Benchmark for L12 Ni3Ga

### Lattice constant a
| source | value | notes |
|---|---|---|
| lab | 3.585 Å | AuCu3 type |
| lab | 3.582 Å | ordered Cu3Au type |
| lab | 3.576 Å | Cu3Au type |
| r²SCAN | 3.539 Å | calculated |
| GGA-PBE | 3.585 Å | calculated |
| GGA-PBEsol | 3.529 Å | calculated |

### C11
| source | value | notes |
|---|---|---|
| lab | 191.1 GPa | rectangular parallelepiped resonance |
| GGA-PBE | 236.2 GPa | calculated |
| SevenNet-l3i5 (machine-learned potential) | 241 GPa | calculated |
| r²SCAN+rVV10 | 273.4 GPa | calculated |
| MACE-MPA-0 (machine-learned potential) | 218.9 GPa | calculated |
| CHGNet 0.3.0 (machine-learned potential) | 200.3 GPa | calculated |
| r²SCAN | 271 GPa | calculated |
| GGA-PBEsol | 267.2 GPa | calculated |